[PBE] cubic perovskite BaMoO3 (space group Pm-3m): electronic density of states near the Fermi level (within about 0.2 eV) = 0.397 states/eV per atom, G_Hill = 88.54 GPa, aggregate Young's modulus Y (VRH) = 227.8 GPa, C11 = 300.1 GPa, C12 = 116.9 GPa, C44 = 86.56 GPa; vs experimental value: shear modulus = 94 GPa (cubic perovskite)
[PBE] V2C (space group P-3m1): ρ = 5.747 g/cm^3, mean nearest-neighbour distance = 2.030 angstrom, cell length a = 2.896 angstrom, c lattice constant = 4.530 angstrom, avg. NN distance at the V site (3 neighbors) = 2.030 angstrom; vs experimental value: density = 5.75 g/cm³ (Mo2C type, x-ray), a = 2.9, c = 4.587 Å (Mo2C type)
[PET-OMAD-S (machine-learned potential)] SiSn (space group P-6m2): mean atomic volume = 26.8 Å³/atom
[AM05] Ag3Pt (space group Pm-3m): Fermi-surface average of vF = 8.442 10⁵ m/s
[LDA] cubic BP: compression modulus = 176 GPa; vs experimental value: bulk modulus = 173 GPa
[PBEsol] GaAl2As3 (space group Imm2), biaxially strained by +3% in the (001) plane: mean atomic volume = 23.6 Å³/atom
[PBEsol] Ti2Au3In3 (space group Amm2), external pressure of 4.5 GPa: mean atomic volume = 17.7 Å³/atom
[WC] VNbSiN (space group R3m), external pressure of 1.5 GPa: electronic density of states near the Fermi level (within about 0.2 eV) = 0.947 states/eV per atom, Fermi-surface average of vF = 2.981 10⁵ m/s
[optB88-vdW] WReSe4 (space group P21/m), at 2 GPa: theoretical VBM–CBM gap = 0.00 eV
[r2SCAN] Al2AsSb (space group P-4m2) (remark: without LO-TO splitting): ω_max(Γ) = 366 cm^-1
[MACE-MPA-0 (machine-learned potential)] AlCu (space group P4/mmm), biaxially strained by +2.25% in the (001) plane: lowest optical-branch frequency at the BZ center (negative for an imaginary mode) = 199.0 cm^-1
[PBEsol] NbRe3 (space group Cmmm): E_form = 0.11 eV atom⁻¹
[PBE] CoPdSi (space group F-43m): electronic density of states near the Fermi level (within about 0.2 eV) = 0.620 states/eV per atom, Fermi-surface average of vF = 4.302 10⁵ m/s, G_Hill = 58.95 GPa, aggregate Young's modulus Y (VRH) = 158.8 GPa, C11 = 295.5 GPa, C12 = 112.0 GPa
[PBEsol] ZnP2O6 (space group Cc), +1% uniaxial strain along [010], other dimensions held: mean nearest-neighbour distance = 1.564 angstrom, shortest center-to-vertex distance in the P coordination polyhedron = 1.488 angstrom, distance from phosphorus to the furthest atom in its first coordination sphere = 1.614 angstrom
[MACE-MPA-0 (machine-learned potential)] In2Ga2P3Sb (space group Amm2), biaxially strained by +3% in the (010) plane: mean atomic volume = 26.8 Å³/atom
[PBE] LuScSi2O7 (space group C2): avg. NN distance at the Sc site (6 neighbors) = 2.142 angstrom
[rVV10] FePS3 (space group C2/m): ρ = 3.095 g/cm^3, mean nearest-neighbour distance = 2.151 angstrom, cell length a = 5.951 angstrom, lattice parameter b = 10.34 angstrom, c lattice constant = 6.686 angstrom, lattice angle β of the conventional cell = 107.4 °; vs experimental value: density = 3.1 g/cm³ (X-ray density, X-ray diffraction), a = 5.958, b = 10.31, c = 6.73 Å (powder X-ray diffraction, on the paper's own axes)
[PBEsol] SnCd2Se3 (space group I4/mmm): electronic density of states near the Fermi level (within about 0.2 eV) = 0.212 states/eV per atom
[LDA] CaSn2AsBi (space group P3m1): E_form = -0.22 eV atom⁻¹
[rev-vdW-DF2] ZrGe4SiN8 (space group C2/m): E_form = -0.38 eV atom⁻¹
[LDA] ZrTiGe2 (space group Amm2), biaxially strained by +1% in the (001) plane: cell length a = 7.508 angstrom, lattice parameter b = 3.816 angstrom, c lattice constant = 4.678 angstrom, ρ = 7.045 g/cm^3, mean nearest-neighbour distance = 2.644 angstrom, shortest center-to-vertex distance in the Zr coordination polyhedron = 2.755 angstrom
[PET-MAD-S 1.6 (machine-learned potential)] Pt3IrAl4 (space group R3), -1% uniaxial strain along [0001]: strain energy Es = 0.836 meV atom⁻¹, axial stress under uniaxial loading (tensile positive) = -1.968 GPa
[PBE] GaAlSb2 (space group P3m1): lowest optical-branch frequency at the BZ center (negative for an imaginary mode) = 43.10 cm^-1
[PBEsol] half-Heusler HfCoBi: lowest optical-branch frequency at the BZ center (negative for an imaginary mode) = 151.8 cm^-1